Calculated properties

Q: What does PBEsol give for orthorhombic ZrGe2SiO8 (Cmmm)?
A: The energy of formation is -2.3 eV/atom.

Task: estimate the PET-OMAD-S (machine-learned potential) result for hexagonal WGe2 (tungsten digermanide) (P6_222).
Answer: energy of formation 0.0 eV/atom

Q: What does WC give for A15 trimolybdenum silicide?
A: The energy of formation is -0.4 eV/atom.
When it is measured, the formation enthalpy is -125 kJ/mol (give or take 0.016, at 298 K, by combustion calorimetry).

Q: What does PBEsol give for orthorhombic In2SiO5 (Pnma)?
A: The energy of formation is -2.1 eV/atom.

Task: estimate the PBEsol result for NaCl-type uranium antimonide.
Answer: energy of formation 0.0 eV/atom
As measured, USb (Fm-3m) has a formation enthalpy of -138.5 kJ/mol (298.15 K, direct reaction calorimetry).

Task: estimate the LDA result for monoclinic PtSeS (P2/m) (P2/m ordering, 67% unlike pairs) (remark: doubtful: it includes the strain energy of another functional's geometry).
Answer: energy of formation -0.4 eV/atom

Q: What does r2SCAN+rVV10 give for orthorhombic Ni2SbAsO8 (Imm2) (remark: doubtful: it includes the strain energy of another functional's geometry)?
A: The energy of formation is -1.3 eV/atom.

Task: estimate the PBEsol result for orthorhombic Cr2ZrTi2CN4 (Imm2).
Answer: energy of formation -1.2 eV/atom